DFT results

Within HISS, TiNbAs (space group P4/nmm) is found to have a DOS near E_F (about ±0.2 eV) of 0.348 states/eV per atom.

Within PBEsol, Ag₅Pt₃ (space group Cmmm, orthorhombic) (remark: doubtful) is found to have a DOS near E_F (about ±0.2 eV) of 0.414 states/eV per atom.

Within AM05, Co₄Mo₃Sn₂ (space group P3̄m1, trigonal) is found to have a DOS near E_F (about ±0.2 eV) of 1.234 states/eV per atom, a spin polarization ratio near the Fermi energy of -31.01 % and a largest atomic spin magnetic moment of 1.339 Bohr magnetons.

BaBiCaO₆Sn (space group F4̄3m, cubic) (pressure: 9 GPa) was studied in HSE06, where its DOS near E_F (about ±0.2 eV) equals 0.091 states/eV per atom.

H₂O₅V₂ (space group C2/m, monoclinic) ((001) plane strained biaxially by +1.2%) was studied in r2SCAN, where its DOS near E_F (about ±0.2 eV) equals 0.228 states/eV per atom, its spin polarization ratio near the Fermi energy equals 100 %, its largest atomic spin magnetic moment equals 1.078 Bohr magnetons, its energy relative to the unstrained structure equals 1.769 meV per atom and its avg. in-plane stress (+ = tension) equals 2.831 GPa.

δ-NW (space group P6̄m2, hexagonal) (ε_[0001] = +1.5%, uniaxial) was studied in r²SCAN-L, where its DOS near E_F (about ±0.2 eV) equals 0.548 states/eV per atom, its average v_F equals 6.785 10⁵ m/s, its energy relative to the unstrained structure equals 2.599 meV per atom and its applied uniaxial stress (σ > 0 for tension) equals 6.995 GPa.

NiPdSiSr (space group R3m, rhombohedral) was studied in HSE06, where its DOS near E_F (about ±0.2 eV) equals 0.446 states/eV per atom and its average v_F equals 7.185 10⁵ m/s.

Y4Si5Ge (space group C2/m) (+1% uniaxial strain along [001]) was studied in BEEF-vdW, where its DOS near E_F (about ±0.2 eV) equals 0.289 states/eV per atom.

Within LDA, AgCu₂In₅ (space group Cm, monoclinic) (ε_biax = -2.4% in the (001) plane, all other strains zero) (remark: doubtful: the k-mesh, or the interpolation on it, may be too coarse) is found to have a DOS near E_F (about ±0.2 eV) of 0.322 states/eV per atom.

Within PBEsol, CuHfRh₂ (space group P4/mmm, tetragonal) is found to have a DOS near E_F (about ±0.2 eV) of 0.869 states/eV per atom, an average v_F of 2.915 10⁵ m/s, a G_VRH of 95.62 GPa, a Hill-averaged Young's modulus of 250.2 GPa, a second-order elastic constant C11 of 310.3 GPa and a second-order elastic constant C12 of 150.3 GPa.

Within PBEsol, Pd5NiGe4 (space group Pm) (+1.5% uniaxial strain along [100], other dimensions held) is found to have a DOS near E_F (about ±0.2 eV) of 0.218 states/eV per atom, an energy relative to the unstrained structure of 1.911 meV per atom and an applied uniaxial stress (σ > 0 for tension) of 2.700 GPa.

Within PBEsol, TaW₅ (space group P4/mmm, tetragonal) ((001) plane strained biaxially by -1%) is found to have a DOS near E_F (about ±0.2 eV) of 0.404 states/eV per atom, an energy relative to the unstrained structure of 5.458 meV per atom and an avg. in-plane stress (+ = tension) of -5.580 GPa.

Within TM, CdCuTiSe4 (space group I-4) is found to have a DOS near E_F (about ±0.2 eV) of 0.704 states/eV per atom.

Within BEEF-vdW, Fe₉Ge (space group C2/m, monoclinic) (NSP calculation) (remark: doubtful: the cells may differ in a second way, such as a distortion that only some of them made, so their differences needn't come from the stated change) is found to have a DOS near E_F (about ±0.2 eV) of 1.191 states/eV per atom.

Rh8Ni (space group I4/mmm) was studied in WC, where its DOS near E_F (about ±0.2 eV) equals 1.528 states/eV per atom.

AgAuO₂ (space group Cmcm, orthorhombic) was studied in r2SCAN, where its DOS near E_F (about ±0.2 eV) equals 0.080 states/eV per atom.

Bi₂Ru (space group C2/m, monoclinic) was studied in TM, where its DOS near E_F (about ±0.2 eV) equals 0.677 states/eV per atom.

Experimentally, unstrained LaTiO3 (orthorhombically distorted perovskite, Pnma) has an ordered moment of 0.46 μB (for Ti, neutron scattering). LaTiO3 (space group P3m1) (on the lattice of LaScO3) was studied in PBEsol, where its DOS near E_F (about ±0.2 eV) equals 0.536 states/eV per atom, its spin polarization ratio near the Fermi energy equals 91.52 % and its largest atomic spin magnetic moment equals 0.846 Bohr magnetons.

Within r2SCAN, Al₄Fe₂IrRh (space group P4/mmm, tetragonal) (in the Ti₄Fe₂IrRh lattice) is found to have a DOS near E_F (about ±0.2 eV) of 0.581 states/eV per atom, a spin polarization ratio near the Fermi energy of -64.09 % and a largest atomic spin magnetic moment of 1.265 Bohr magnetons.

Within HSEsol, AuIn₃La₃Pt₂ (space group P6̄2m, hexagonal) is found to have a DOS near E_F (about ±0.2 eV) of 0.513 states/eV per atom.

AlHf₂Ni₄Zn (space group P3̄m1, trigonal) was studied in M06-SX, where its DOS near E_F (about ±0.2 eV) equals 0.395 states/eV per atom.

Within MS2, Ag₂Li₇ (space group P3̄1m, trigonal) is found to have a DOS near E_F (about ±0.2 eV) of 0.365 states/eV per atom.

Within PBEsol, Co₂Fe₇ (space group P3̄m1, trigonal) ((0001) plane strained biaxially by +0.5%) is found to have a DOS near E_F (about ±0.2 eV) of 0.630 states/eV per atom, a spin polarization ratio near the Fermi energy of 11.47 %, a largest atomic spin magnetic moment of 2.549 Bohr magnetons, an energy relative to the unstrained structure of 0.646 meV per atom and an avg. in-plane stress (+ = tension) of 2.186 GPa.

CSi₂Sn (space group Pmm2, orthorhombic) was studied in rev-vdW-DF2 (remark: doubtful: the average over energy may be far from the value at the Fermi level itself, and can even change the other way), where its DOS near E_F (about ±0.2 eV) equals 0.424 states/eV per atom.

Within N12, CGe₆Si (space group P3m1, trigonal) is found to have a DOS near E_F (about ±0.2 eV) of 0.083 states/eV per atom.

Within r2SCAN, Cu₂NiSn₄ (space group R3̄m, rhombohedral) (ε_biax = -4.5% in the (0001) plane, all other strains zero) is found to have a DOS near E_F (about ±0.2 eV) of 0.343 states/eV per atom, an energy relative to the unstrained structure of 61.09 meV per atom and an avg. in-plane stress (+ = tension) of -12.30 GPa.

Within PBEsol, Ga₄HfLuNi₂ (space group Amm2, orthorhombic) is found to have a DOS near E_F (about ±0.2 eV) of 0.239 states/eV per atom.

Within r2SCAN, B₂Rh₃ (space group Imma, orthorhombic) is found to have a DOS near E_F (about ±0.2 eV) of 0.478 states/eV per atom.

Sc4ZrN5 (space group I4/m) (on the lattice of Y4ZrN5) was studied in r2SCAN, where its DOS near E_F (about ±0.2 eV) equals 0.181 states/eV per atom, its G_VRH equals 86.27 GPa, its Hill-averaged Young's modulus equals 192.1 GPa, its second-order elastic constant C11 equals 169.9 GPa, its second-order elastic constant C12 equals 18.44 GPa and its second-order elastic constant C13 equals 56.88 GPa.

Within SCAN, AgCu₇ (space group P6̄m2, hexagonal) (pressure: 12 GPa) is found to have a DOS near E_F (about ±0.2 eV) of 0.298 states/eV per atom.

Ni₃PSr₄ (space group Pmm2, orthorhombic) (in the Sr₄Pt₃P lattice) was studied in PBEsol, where its DOS near E_F (about ±0.2 eV) equals 0.593 states/eV per atom, its G_VRH equals 18.28 GPa, its Hill-averaged Young's modulus equals 45.19 GPa, its polycrystalline Poisson's ratio ν (Hill average) equals 0.236, its longitudinal sound velocity v_l (polycrystalline) equals 3.447 km/s and its polycrystalline transverse sound velocity equals 2.027 km/s.

Ba₂MnO₆Se (space group P4/mmm, tetragonal) (in the Ba₂MnTeO₆ lattice) was studied in PBEsol, where its DOS near E_F (about ±0.2 eV) equals 0.195 states/eV per atom, its spin polarization ratio near the Fermi energy equals 72.56 % and its largest atomic spin magnetic moment equals 2.831 Bohr magnetons.